Calculated properties

* tetragonal LaBiAl₂O₆ (space group #132), external pressure of 16 GPa: PBEsol harmonic mean of the directional hole effective masses 0.729 m0
* monoclinic Pt₇PdGeSi₇ (space group #6): PBEsol near-Fermi-level density of states (DOS, window half-width ≈ 0.4 eV) 0.266 states/eV per atom
* monoclinic ordered Ga₀.₁₂₅Al₀.₈₇₅P (space group #6), -1% strain applied along the [010] axis: PBEsol harmonic mean of the directional hole effective masses 0.423 m0, E(ε) − E(0) 0.807 meV/atom, uniaxial tensile stress (negative in compression) -1.272 GPa
* cubic PbHfO₃: r2SCAN theoretical lowest direct band-gap energy E_dir 2.940 eV; vs observed: PbHfO3 (perovskite, Pbam): band gap 3.4 eV (optical measurement)
* CdRuPBi (space group R3m): PET-OMAD-S (machine-learned potential) VRH shear modulus G 12.62 GPa, E_VRH 35.75 GPa, elastic tensor component C11 94.56 GPa, elastic tensor component C12 61.16 GPa, elastic tensor component C13 62.56 GPa, elastic tensor component C33 84.57 GPa
* La3Pb (space group Pm-3m): PBEsol (remark: doubtful) ⟨vF⟩ 3.176 10⁵ m/s
* rosiaite-type CaSb₂O₆, +2.4% (10-10) biaxial strain, out-of-plane dimension fixed: HSEsol theoretical band-gap energy 4.19 eV; vs observed: unstrained CaSb2O6 (layered structure, P-31m): band gap 3.6 eV
* trigonal ordered In₀.₅Sc₀.₅N (space group #156), using the InAlN₂ cell parameters: GW (G₀W₀@PBE) theoretical lowest direct band-gap energy E_dir 2.743 eV
* Li2BrCl (space group R-3m): LAK theoretical band-gap energy 6.28 eV
* GaSb-I: PW91 VRH shear modulus G 28.99 GPa, E_VRH 71.87 GPa, elastic tensor component C11 73.79 GPa, elastic tensor component C12 32.11 GPa, elastic tensor component C44 36.16 GPa, Hill-averaged Poisson ratio 0.240; vs observed: shear modulus 34.2 GPa (isotropic average of measured elastic constants), Young's modulus 85 GPa (polycrystal, 298 K), C11 88.42 GPa (zincblende, 298 K), C12 40.26 GPa (zincblende, 298 K), C44 43.2 GPa (cubic), Poisson's ratio 0.31 (zincblende)
* rhombohedral InFeO₃ (space group #148): SevenNet-0 (machine-learned potential) VRH shear modulus G 60.76 GPa, E_VRH 162.7 GPa, Hill-averaged Poisson ratio 0.339, isotropic aggregate VP 6.396 km/s, isotropic aggregate VS 3.160 km/s, θD from elastic constants 462.2 K
* zinc-blende ZnSe: Stillinger-Weber (force field) average volume per atom 22.8 A^3/atom; vs observed: volume 22.55 Å³/atom (diffraction)
* rhombohedral Mg₂TiGeO₆ (space group #146), under biaxial strain of -2% in the (0001) plane: GLLB-SC theoretical lowest direct band-gap energy E_dir 5.976 eV
* monoclinic double perovskite Pb₂CoTeO₆ (space group #14): r2SCAN magnetic moment per atom 0.00 μB/atom
* tetragonal SnSi₂Ge₃ (space group #119), under biaxial strain of -3% in the (001) plane: PBE εzz (z normal to the (001) plane) 2.186 %
* tetragonal Pb₂HfTiO₆ (space group #99), under biaxial strain of +1.6% in the (001) plane: MACE-MPA-0 (machine-learned potential) E(ε) − E(0) 3.906 meV/atom, average in-plane stress (tensile positive) 2.997 GPa
* cubic K₂SeBr₆ (space group #225), external pressure of 2 GPa: r2SCAN cell parameter a 10.16 Å, ρ_calc 4.025 g/cc, mean nearest-neighbour (NN) spacing 2.784 Å, shortest bond length from Se to its first coordination sphere 2.552 Å, longest Se–X distance (X = first-shell neighbor) 2.552 Å, (V − V0)/V0 -8.870 %; vs observed: K2SeBr6 (K2PtCl6 type (J1_1), Fm-3m) at ambient pressure: a = 10.38 Å
* TaW2 (space group Fmmm), -0.75% biaxial strain in the (001) plane: r2SCAN (remark: without LO-TO splitting) top zone-centre optical mode 195 cm⁻¹
* Nb4AsP3 (space group C2), +2.4% biaxial strain in the (001) plane: BLYP near-Fermi-level density of states (DOS, window half-width ≈ 0.2 eV) 0.237 states/eV per atom, E(ε) − E(0) 20.11 meV/atom, average in-plane stress (tensile positive) 7.260 GPa
* wurtzite InP (space group P63mc), +6.75% shear strain between [11-20] and [1-100]: B3PW91 theoretical lowest direct band-gap energy E_dir 1.260 eV; vs observed: InP (P63mc): band gap 1.42 eV (nanostructure, 300 K, photoluminescence)
* rhombohedral SnSc₂Te₄ (space group #166): rVV10 (remark: doubtful) electron effective mass m* 1.31 m0
* Zr2N2S (space group P-3m1): PBE theoretical lowest direct band-gap energy E_dir 1.643 eV
* rhombohedral Co₂Ni₃Si₁₀ (space group #166), +1.5% strain applied along the [0001] axis: PET-OMat-S (machine-learned potential) average volume per atom 13.1 A^3/atom
* corundum-type Mg₄Ta₂O₉: LDA (remark: doubtful: it includes the strain energy of another functional's geometry) heat of formation -3.18 eV per atom
* Ga₄Te₂SeS, 2D slab, +2% uniaxial strain along the shortest lattice vector: PBEsol (remark: doubtful) electron affinity (EA) 4.22 eV
* rhombohedral Li₄MnCo₃O₈ (space group #166): PET-OMat-S (machine-learned potential) average volume per atom 8.4 A^3/atom
* trigonal Ga₂NP (space group #156), using the Al₂NP cell parameters: PBEsol softest optical mode frequency at q = 0 (negative if unstable) 83.31 cm⁻¹
* cubic TiSiO₄ (space group #216), using the HfSiO₄ cell parameters: BLYP theoretical band-gap energy 3.24 eV
* tetragonal GeSb₂Te₄ (space group #119), external pressure of 2 GPa: MACE-MPA-0 (machine-learned potential) average volume per atom 30.6 A^3/atom
* ZrTiSi2 (space group Cmmm): PBE near-Fermi-level density of states (DOS, window half-width ≈ 0.2 eV) 0.558 states/eV per atom
* rhombohedral BiSb₃Te₆ (space group #160), +1% strain applied along the [1-100] axis: PBE+D3(BJ) average volume per atom 32.1 A^3/atom
* orthorhombic TiNbVN₃ (space group #44): PBEsol average volume per atom 9.5 A^3/atom